First-principles data

| formula | symmetry | system | observed | theory | result |
|---|---|---|---|---|---|
| Al1 As3 Ba3 | #64 | - | - | PBEsol, with HSE06's band energies | acoustic phonons' share of the electrons' resistance, to the nearest 5% 0.00 %; momentum relaxation time of electrons 15 fs; electron mobility from full matrix elements, along the best axis 52 cm²/(V s); size of the Seebeck coefficient with 10¹⁸ electrons per cm³, by that model 430 μV/K; electrons' density-of-states mass on HSE06's bands 0.69 mₑ; weighted electron mobility, the mobility times the density-of-states mass to the power 3/2 22 cm²/(V s) |
| Ba1 Cu1 Dy1 Te3 | #63 | - | - | r2SCAN meta-GGA | formation energy -1.5 eV per atom |
| O4 Sn1 W1 | #33 | - | O4 Sn1 W1 (Pnna): bulk modulus 73.6 GPa (synchrotron powder XRD in a diamond-anvil cell) | r2SCAN meta-GGA | bulk modulus 78 GPa |
| calcium ferrite-type SrIn$_{2}$O$_{4}$ | - | - | - | AMSET without the carriers' screening of phonons (r²SCAN's bands fitted to HSE06's, with spin-orbit coupling) | mobility of electrons at 900 K by AMSET 17 cm²/(V s); peak power factor with electrons at 900 K by AMSET 2.5 μW/(cm K²); Seebeck coefficient with 10¹⁹ electrons per cm³ at 900 K by AMSET -261 μV/K; peak figure of merit with electrons at 900 K for an assumed lattice 0.18; mobility of electrons at 900 K by AMSET along the second-best axis 17 cm²/(V s); rate at which polar phonons scatter electrons in the pure crystal at 900 K 350.7 per ps |
| Se1 Si1 | #14 | - | - | r²SCAN+rVV10 | formation energy -0.3 eV per atom |
| O8 Sr2 Ti3 | #12 | - | - | r2SCAN meta-GGA | bulk modulus 161 GPa |
| TiTe | Pnma | - | - | r2SCAN meta-GGA | largest atomic moment 1.14 μB; magnetisation 0.00 T; size of the spin polarisation at Fermi level 0.00 %; lead of parallel spins over the best other order -44 meV per magnetic atom |
| Fe1 Mn2 O5 | #63 | - | - | r²SCAN+U | largest atomic moment 3.87 μB; magnetisation 0.26 T; size of the spin polarisation at Fermi level 100 %; lead of parallel spins over the best other order -48 meV per magnetic atom |
| FeCo4Ni8 | I4/m | - | - | r2SCAN meta-GGA | magnetic moment 1.2 μB per atom |
| chalcopyrite ZnSiAs$_{2}$ | - | - | - | r²SCAN's bands fitted to HSE06's (with spin-orbit coupling) | band gap of the bands used, in HSE06 with spin-orbit coupling 1.68 eV |
| Ti$_{2}$InN MAX phase | - | - | - | r²SCAN+rVV10 | width of the hyperbolic range of photon energy 0.00 eV; chroma C* 5; lightness L* 78; redness a* -3; yellowness b* 4; least plasma energy over polarisations 3.39 eV |
| wurtzite MgSe | P63mc | - | - | G₀W₀@r²SCAN (with r²SCAN's spin-orbit coupling added) | calculated least direct gap by G0W0 with spin-orbit coupling 4.51 eV; calculated excess of the least direct gap over the band gap by G0W0 with spin-orbit coupling 0.00 eV |
| Ag2 Cl6 Sn1 | #58 | temperature: 900, bands: hse06, carriers: holes, doping: 19 | - | AMSET without the carriers' screening of phonons (r²SCAN's bands fitted to HSE06's, with spin-orbit coupling) | share of polar phonons in the pure crystal's scattering of holes at 900 K 91 %; rate at which polar phonons scatter holes in the pure crystal at 900 K 2022.5 per ps; Seebeck coefficient with 10¹⁹ holes per cm³ at 900 K by AMSET 554 μV/K |
| BiZrO4 | P-1 | - | - | r²SCAN+rVV10 | largest acousto-optic figure of merit for longitudinal sound 6.71 10⁻¹⁵ s³/kg; largest Brillouin figure n⁷p²/ρv 406.7 10⁻⁹ m² s/kg; change of the mean refractive index with pressure -1.04 10⁻³ per GPa; largest stress-optic coefficient 15.22 per TPa |
| Hg2 Mn1 Th6 | #189 | - | - | r2SCAN meta-GGA | bulk modulus 63 GPa |
| Mg6 O8 Si1 | #225 | - | - | r2SCAN meta-GGA | bulk modulus 159 GPa |
| Ge1 In2 Na2 Se6 | #9 | - | - | r²SCAN+rVV10 | shear modulus 9 GPa; Young's modulus 24 GPa |
| Ba8 Hf1 O24 Ti7 | #107 | - | - | r²SCAN+rVV10 | volume 13 Å³ per atom |
| As1 O1 Pm1 Zn1 | #129 | temperature: 300 | - | Boltzmann equation in PET-OMat, on a structure that the potential relaxed and DFT didn't | mean lattice thermal conductivity at 300 K by the Boltzmann equation in a learned potential 4.55 W/(m K); lattice thermal conductivity in its best direction at 300 K by the Boltzmann equation in a learned potential 5.68 W/(m K); lattice thermal conductivity in its worst direction at 300 K by the Boltzmann equation in a learned potential 2.28 W/(m K); ratio of the best direction's lattice thermal conductivity to the worst's at 300 K by the Boltzmann equation in a learned potential 2.50; mean lattice thermal conductivity with one isotope of each element at 300 K by the Boltzmann equation in a learned potential 4.57 W/(m K); mean width of the phonons, as a share of their frequency, at 300 K by the Boltzmann equation in a learned potential 2.63 % |
| Au1 Hf2 Sb3 | #115 | - | - | r2SCAN meta-GGA | magnetic moment 0.0 μB per atom |
| columbite-type CdV$_{2}$O$_{6}$ | - | - | - | HSEsol | calculated band gap 3.8 eV |
| olivine LiMgPO$_{4}$ | - | - | - | r²SCAN+rVV10 | density 3.04 g/cm³; energy above competing phases -24 meV/atom; cohesive energy 5.44 eV/atom |
| Dy2 In1 Pd2 | #127 | - | - | r2SCAN meta-GGA | phonon-limited resistivity at 300 K 34 μΩ cm |
| C2 Mg1 Mn1 O6 | #148 | - | - | r²SCAN+U | formation energy -2.1 eV per atom |